| crystal | symmetry | functional | result | experimental value |
|---|---|---|---|---|
| Sn2TiSe6 | C2/m | r²SCAN+rVV10 shifted to the HSE06 gap | computed onset above band gap 0.66 eV; onset of direct absorption at 10 per μm 1.33 eV; direct absorption at 589 nm 24 per μm; efficiency of an ideal solar cell 0.5 μm thick by direct absorption 10.9 % | - |
| copper indium telluride | Pmn21 | r²SCAN+rVV10 | bulk over shear modulus 2.48; longitudinal sound speed 3.57 km/s; transverse sound speed 1.83 km/s; mean sound speed 2.05 km/s; Debye temperature 196 K; minimum lattice thermal conductivity 0.42 W/(m K) | CuInTe2 (I-42d): longitudinal speed of sound = 3.52 km/s (at room temperature, by ultrasonic pulse-echo, on a polycrystal), transverse speed of sound = 1.85 km/s (at room temperature, by ultrasonic pulse-echo, on a polycrystal), mean speed of sound = 2.072 km/s (polycrystal, 295 K, Debye average of ultrasonic pulse-echo speeds); CuInTe2 (chalcopyrite, I-42d): Debye temperature = 195 K (calorimetric, 0 K value, low-temperature specific heat) |
| ScRbGeBr6 | P312 | r²SCAN+rVV10 | computed least direct gap 2.99 eV | - |
| ZrSrSb2 | R-3m | r²SCAN+rVV10 | electrons per atom (filled shells, Zr 4d) 2.8; band centre from the Fermi level (filled shells, Zr 4d) -2.40 eV; electrons per atom (filled shells, Sb 5s) 1.7; band centre from the Fermi level (filled shells, Sb 5s) -9.12 eV; electrons per atom (filled shells, Sb 5p) 4.2; band centre from the Fermi level (filled shells, Sb 5p) -2.28 eV | - |
| Ni2CuK3F9 | C2/m | r²SCAN+U | field gradient Vzz (Cu) 29.3 ×10²¹ V/m²; field gradient's asymmetry (Cu) 0.02; quadrupole coupling size (Cu) 156 MHz; highest NQR line (Cu) 78.0 MHz; field gradient Vzz (Ni) 1.26 ×10²¹ V/m²; field gradient's asymmetry (Ni) 0.02 | - |
| BiRb2Cs | Fm-3m | r²SCAN+rVV10 | electron density of states mass 0.13 m_e; effective density of conduction states at 300 K 1.2e+18 per cm³; distance to the next conduction band 1.09 eV; hole mass 1.0 m_e; hole density of states mass 5.2 m_e; effective density of valence states at 300 K 3e+20 per cm³ | - |
| BiAu2Pd | Pmmn | r2SCAN meta-GGA | mean Bader basin volume (Pd) 17.4 Å³; mean Bader basin volume (Au) 19.8 Å³; mean Bader basin volume (Bi) 22.3 Å³ | - |
| double perovskite MoMnSr2O6 | P21/c | r²SCAN+U | shear modulus 63.0 GPa; Young's modulus 164 GPa; Poisson ratio 0.30; density 5.46 g/cm³; hydrostatic bulk modulus 136 GPa; universal anisotropy index 0.12 | MoMnSr2O6 ((NH4)3FeF6 type, Fm-3m): density = 5.516 g/cm³ (X-ray density) |